Simulation summary

| crystal | symmetry | case | theory | remark | result | expt. |
|---|---|---|---|---|---|---|
| BiSbSeTe$_2$ | - | 2D slab | PBEsol | doubtful | E$_{vac}$ − E$_{VBM}$ 5.14 eV | - |
| A15 V3Pt | Pm-3n | +1.5% biaxial strain in the (110) plane | MEAM (force field) | - | mean atomic volume 14.2 Å^3/atom | unstrained V3Pt (Pm-3n): volume 13.89 Å³/atom (diffraction) |
| ZrTiN$_2$ | P4/mmm | - | r2SCAN | - | C13 125.8 GPa; C33 573.7 GPa; C44 143.3 GPa; Poisson's ratio (Voigt–Reuss–Hill average) 0.240; v$_L$ (polycrystal) 8.867 km/s; shear sound speed (polycrystalline) 5.187 km/s | - |
| Bi2FeAlO6 | R3 | - | MACE-MPA-0 (machine-learned potential) | - | C44 41.16 GPa; Poisson's ratio (Voigt–Reuss–Hill average) 0.299; v$_L$ (polycrystal) 4.591 km/s; shear sound speed (polycrystalline) 2.456 km/s; Debye temperature from elastic constants 353.3 K | - |
| ScFeO3 | R3m | - | PBEsol | - | mean atomic volume 10.7 Å^3/atom | - |
| AlCu | R$\bar{3}$m | +2.4% (10$\bar{1}$0) biaxial strain, out-of-plane dimension fixed | PBE | - | average nearest-neighbor distance 2.652 Å; shortest center-to-vertex distance in the Al coordination polyhedron 2.652 Å; longest Al–X distance (X = first-shell neighbor) 2.849 Å | - |
| Zr$_2$Ti$_2$CoPt | C2/m | - | EAM (force field) | - | lowest zone-centre optic mode frequency (negative when imaginary) 32.85 cm⁻¹ | - |
| ZrHfCu$_2$ | Pmma | at 16 GPa | PBE+SOC | doubtful: the k-mesh, or the interpolation on it, may be too coarse | Fermi-level density of states 0.836 states/eV per atom | - |
| HfTiO$_4$ | Pmmn | at 5 GPa | PBE | - | a 3.458 Å; cell length b 3.499 Å; c-axis length 10.29 Å; mass density 7.743 g/cm3; average nearest-neighbor distance 1.980 Å | HfTiO4 (Pbcn) at ambient pressure: density 7.21 g/cm³ |
| Fe | Fm-3m | - | PET-OMat-S (machine-learned potential) | - | mean atomic volume 10.3 Å^3/atom | volume 11.58 Å³/atom (diffraction) |
| GaAl$_2$N$_3$ | P3m1 | - | rSCAN | - | calculated smallest direct gap 3.408 eV | GaAl2N3 (alloy, P63mc): band gap 4.87 eV (film, optical transmittance and reflectance) |
| CuGaSSe | - | sheet | PBE | - | average nearest-neighbor distance 2.353 Å; thickness between the outermost atoms 3.954 Å; a 3.838 Å; average of the 4 shortest interatomic distances from the Cu site 2.309 Å | - |